Computed values

## Ag5Se2Cl in C2/m, #12
AM05 results
computed smallest direct gap: 1.306 eV

## In4GaB2P7 in Imm2, on the lattice of In4GaB2As7
HSE06 results
computed smallest direct gap: 1.017 eV

## 15R-zinc sulphide
vdW-DF-cx results
computed smallest direct gap: 2.413 eV
observed: ZnS (cubic, F-43m): band gap 3.8 eV (single crystal)

## C14H14N4O4 in P-1, #2, (001) plane strained biaxially by +3%, remaining dimensions unchanged
rVV10 results
computed smallest direct gap: 1.644 eV

## Ga5InB2P8 in R3m, #160, under uniaxial strain of +1.6% in the [0001] direction
PBEsol results
remark: doubtful: the gap is so narrow that the bands may be crossed or inverted
computed smallest direct gap: 0.028 eV

## In5GaP4Sb2 in Pm
HSE06 results
computed smallest direct gap: 0.266 eV

## CsAu2As in Cmcm
M06-HF results
computed smallest direct gap: 6.090 eV

## SnSeS in P3m1
r2SCAN+D3(BJ) results
computed smallest direct gap: 1.224 eV

## Cu2KRb3Sb2 in Pm, #6
HSE06 results
computed smallest direct gap: 1.852 eV

## Pb3Cl2Br4 in P-3m1, #164
rVV10 results
computed smallest direct gap: 2.461 eV

## C11H6ClO3P in P-1, #2, external pressure of 3 GPa
HSE06+D3(BJ) results
computed smallest direct gap: 3.177 eV

## C18H12 in C2/c, at 1.5 GPa
HISS results
computed smallest direct gap: 3.333 eV
hole mass (harmonic mean over directions): 1.538 m_e
observed: C18H12 (C2/c) at ambient pressure: optical gap 3.3 eV (20 K, transmission EELS)